We ran r2SCAN meta-GGA on L21 GdAg2In and found that its volume is 21.4 A^3/atom. Measurements on it find a volume of 21.12 Å³/atom (diffraction).